strontium lanthanum gallium oxide (SrLaGaO4) in I4mm, (110) in-plane biaxial strain of +1.5%, no out-of-plane cell relaxation / HSE06@PBE / calculated Eg (direct) 5.445 eV
AlBN2 in P3m1 / r²SCAN / calculated Eg (direct) 5.535 eV
GeSiO4 in Cmmm, +2.4% uniaxial strain along [001], other dimensions held / PBE0@PBE / calculated Eg (direct) 5.413 eV
gallium nitride (GaN) / GGA-PBEsol / calculated Eg (direct) 1.902 eV; vs measured: band gap 3.39 eV (300 K)
magnesium zinc oxide (MgZnO2) in P3m1, pressurized to 16 GPa / HSE06@PBE / calculated Eg (direct) 4.240 eV; vs measured: MgZnO2 (alloy, P63mc): band gap 4.5 eV (film)
Ge4PbSe3Te2 in R3m, ε_biax = +2.4% in the (0001) plane / LDA / calculated Eg (direct) 0.297 eV
potassium gold arsenide (K2AuAs) in Cmcm, ε_biax = +2% in the (001) plane / GGA-PBEsol / calculated Eg (direct) 0.999 eV
beta-cristobalite O2Si in I-42d, (001) in-plane biaxial strain of +1.5%, no out-of-plane cell relaxation / HSE06@PBE / calculated Eg (direct) 7.432 eV; vs measured: unstrained O2Si (P42/mnm): optical gap 8.75 eV (single crystal, 290 K, optical absorption threshold)
molybdenum sulfide (MoS2), 2D sheet, uniaxial strain of +1% in the sheet plane, transverse to the shortest primitive vector / GGA-PBE / calculated Eg (direct) 1.644 eV
MoSSe in C2/m, ε_biax = +1% in the (100) plane / LDA / calculated Eg (direct) 1.438 eV
Ba2OCl2 in Cmmm / HSE06@PBE / calculated Eg (direct) 4.716 eV
In2SeS in P-6m2 / PBE+D3(BJ) / calculated Eg (direct) 0.497 eV